With MACE-MPA-0 (machine-learned potential), we obtain for Cd<sub>3</sub>S<sub>2</sub>Se (I-4m2, No. 119) a formation energy from the elements of -0.64 eV per atom.

Calculations on alpha-Ti (P63/mmc) (+0.75% uniaxial strain along [0001]) with DFT (LDA) yield a cell volume per atom of 16.2 Å^3/atom. Experimentally, unstrained Ti (P63/mmc) has a volume of 17.66 Å³/atom (diffraction).